First-principles data

We ran PBEsol on the Pb2SeTe (11-20) surface (space group R-3m, no. 166) (film 4.4 angstroms in thickness) and found that its calculated band gap is 1.25 eV. In the lab, bulk PbSe0.5Te0.5 (alloy, Fm-3m) shows a band gap of 0.3 eV (300 K, optical gap).
We ran PBEsol on the (110) surface of MoReS2Te2 (space group Imm2) (10.0 Å film) and found that its calculated band gap is 0.17 eV.
When a 2D sheet of gallium telluride is calculated with HSE06@PBE, the calculated band gap is 2.20 eV.
When the Sr2SnBiP2 (110) surface (space group P4mm, no. 99) (film 6.3 angstroms in thickness) is calculated with PBE, the calculated band gap is 0.00 eV.
We ran r2SCAN+D3(BJ) on Mg2SSe (space group P3m1, no. 156) and found that its calculated band gap is 3.41 eV.
We ran PBE on the NbZrCN (110) surface (space group P4/mmm, no. 123) (film 9.0 angstroms in thickness) and found that its calculated band gap is 0.00 eV.
When the hcp aluminum (10-10) surface (space group P6_3/mmc, no. 194) (film 19.7 angstroms in thickness) is calculated with PBEsol, the calculated band gap is 0.00 eV. As measured, bulk Al (phase not stated) has a band gap of 0 eV (a metal, no gap).
When rock-salt strontium oxide (space group Fm-3m, no. 225) is calculated with HSE06, the calculated band gap is 4.78 eV. When it is measured, the band gap is 6.1 eV (rocksalt, powder, O K-edge XES and XAS).
When H16AsP3F4 (space group Cm, no. 8) is calculated with HSE06@PBE, the calculated band gap is 6.15 eV.
We ran HSE06@PBE on the rutile germanium dioxide (100) surface (space group P4_2/mnm, no. 136) (film 17.7 angstroms in thickness) and found that its calculated band gap is 3.65 eV. In experiments on bulk GeO2 (rutile, P42/mnm), the band gap is 4.68 eV.
When the (110) surface of zinc-blende GaN (space group F-43m) (8.0 Å film) is calculated with PBE, the calculated band gap is 1.55 eV. Measurements on bulk GaN (cubic, F-43m) find a band gap of 3.23 eV (300 K).
We ran PBE on a slab cut parallel to the (001) plane of VNi2 (approximately 8 Å thick) and found that its calculated band gap is 0.00 eV.
When a sheet of Ga3Se2S is calculated with PBE0@PBE, the calculated band gap is 3.45 eV.
When rutile titanium dioxide is calculated with HSE06, the calculated band gap is 3.26 eV. Measurements on it find a band gap of 3.03 eV (rutile).
We ran PBEsol on Ba3CaZr4O12 (space group P-42m) and found that its calculated band gap is 3.44 eV.
When ZrNbN2 (space group P-6m2, no. 187) is calculated with PW91, the calculated band gap is 0.00 eV.
We ran HSE06 on ScInGa2N4 (space group Pm, no. 6) and found that its calculated band gap is 2.56 eV.
When the CaMnCoP2 (100) surface (space group I-4m2, no. 119) (film 5.7 angstroms in thickness) is calculated with PBEsol (remark: doubtful), the calculated band gap is 0.00 eV.
When a 2D sheet of InGaSeTe (space group P3m1, no. 156) (number of layers: 2) is calculated with LDA (VWN), the calculated band gap is 0.40 eV.
When a 2D sheet of As4Se5S is calculated with PBEsol, the calculated band gap is 1.80 eV.
When the germanium (0001) surface (space group P6_3/mmc, no. 194) (film 17.4 angstroms in thickness) is calculated with WC, the calculated band gap is 0.00 eV.
We ran PBE0 on Na5ReO6 (space group C2/m, no. 12) and found that its calculated band gap is 4.25 eV.
We ran HSEsol on lead fluoride (space group P2_12_12_1, no. 19) and found that its calculated band gap is 5.43 eV. In experiments on PbF2 (phase not stated), the band gap is 5.8 eV (300 K).
We ran HSE06 on the arsenopyrite-type RuSbS (001) surface (film 11.5 angstroms in thickness) and found that its calculated band gap is 0.00 eV.